DFT results

With r2SCAN, we obtain for platinic oxide [Pnnm] a computed band gap of 1.47 eV. In experiments on PtO2 (P-3m1), the band gap is 1.8 eV (nanostructure, quoted from Jin et al.). With r2SCAN, we obtain for ZrSc$_2$As [I$\bar{4}$] a computed band gap of 0.00 eV. With HSE06 with spin-orbit coupling, we obtain for InPb$_2$LiS$_4$ [C2/m] a computed band gap of 1.23 eV. With HSE06, we obtain for jeppeite (K2Ti6O13) [C2/m] a computed band gap of 4.54 eV. In experiments on K2Ti6O13 (C2/m), the band gap is 3.5 eV (powder).